DFT results

At the DFT (LDA) level, MoSi2-type Au2Al [No. 139] (+3% biaxial strain in the (110) plane) (remark: doubtful) shows an energy relative to the unstrained structure of 13.45 meV atom⁻¹. According to SCAN, CaCdCu4O6 [No. 25] (remark: doubtful: it includes the strain energy of another functional's geometry) has a ΔE_f of -1.25 eV per atom. At the GAM level, Cs2Pb2O3 [R-3m] shows a Debye temperature derived from elastic moduli of 156.2 K. At the DFT-PBEsol level, SrCrGe [No. 129] (remark: not the ground state) shows a density of 5.165 g/cm³, an average nearest-neighbour interatomic distance of 2.754 Å, a lattice parameter a of 4.328 Å, a c lattice constant of 7.285 Å and a mean Cr-site bond distance (CN = 4) of 2.522 Å. At the DFT-PBEsol level, BaCa3O4 [No. 194] (remark: doubtful: two programs disagree under PBEsol) shows an energy relative to the composition-weighted average of BaO and CaO in their P63/mmc forms of 141.0 meV atom⁻¹. According to DFT-r2SCAN, RbInO2 [No. 166] (+3% uniaxial strain along [0001]) has an energy relative to the unstrained structure of 6.572 meV atom⁻¹ and a σ (uniaxial, tension positive) of 4.707 GPa. At the DFT-PBEsol level, LaCu4Zn2 [No. 139] shows a wavenumber of the lowest-lying optical phonon at the Brillouin zone centre (negative if imaginary) of 101.2 1/cm, a 300 K lattice-scattering resistivity in the basal plane of 18.75 μΩ·cm, a ρ_c (phonon-limited, 300 K) of 14.47 μΩ·cm, an EPC constant λ of 0.369 and an electron mean free path λ (300 K) of 7.551 nm. According to mBJ, AgTaO3 [C2/m] (+1.6% biaxial strain in the (010) plane, other dimensions held) has a calculated E_gap of 2.79 eV. According to SCAN, ZrRuSe [F-43m] has a calculated E_gap of 0.00 eV. At the DFT-HSE06 level, Al3P2As [No. 44] (-1.6% biaxial strain in the (001) plane) shows a calculated direct band gap of 2.252 eV. At the PBEsol+SOC level, CaRh3SnGe [No. 187] shows a calculated E_gap of 0.00 eV. According to AM05, NbGe2 [Fddd] has a calculated E_gap of 0.00 eV. When NbGe2 (P6222) is measured, the band gap is 0 eV (a metal, no gap). According to PET-OMat-S (machine-learned potential), Sc2SnSe3S [No. 8] has an average volume per atom of 26.3 A^3/atom. At the HSE06+BSE level, Mg2ZnO3 [I4/mmm] (at 4 GPa) shows an index of refraction at 589 nm (excitons included) of 1.892. At the DFT-PBEsol level, Zn7P [No. 225] shows a ΔE_f of 0.08 eV per atom. According to DFT-HSE06, CaAuAg [No. 44] has a calculated E_gap of 0.00 eV. According to GFN1-xTB (tight binding), AlB4P3As2 [No. 160] (at 6 GPa) has an average volume per atom of 13.5 A^3/atom. At the DFT (LDA) level, fluorite-type CoSi2 [No. 225] (-3% uniaxial strain along [111], other dimensions held) shows a DOS within ~0.2 eV of E_F of 0.325 states/eV per atom, an average electron speed at the Fermi level of 7.637 10⁵ m/s, an energy relative to the unstrained structure of 12.51 meV atom⁻¹ and a σ (uniaxial, tension positive) of -11.04 GPa. At the r2SCAN+D3(BJ) level, Li3RhO4 [Cmmm] (+1% biaxial strain in the (010) plane) shows a net magnetization of 0.00 Bohr magnetons per atom. According to PET-OMAD-S (machine-learned potential), CuInSe2 [No. 156] has a bulk elastic modulus of 56 GPa. As measured, CuInSe2 (chalcopyrite, I-42d) has a bulk modulus of 48 GPa. According to HISS, Ir6Zn3ZrAl2 [No. 71] (-1.5% biaxial strain in the (100) plane) has a calculated E_gap of 0.00 eV. According to DFT-PBEsol, KAlS2 [No. 166] has a hole eff. mass (directional harmonic avg.) of 0.738 mₑ, a polycrystalline shear modulus in the Voigt-Reuss-Hill approximation of 35.65 GPa, a Young's modulus E in the Hill approximation of 89.12 GPa, a c11 of 112.6 GPa and a c12 of 40.70 GPa. According to sX-LDA, MoBr6 [R-3] (at 4 GPa) (remark: doubtful: the gap is so narrow that the bands may be crossed or inverted) has a calculated direct band gap of 0.169 eV. According to DFT-HSE06, K3BO3 [No. 176] has a calculated E_gap of 2.62 eV.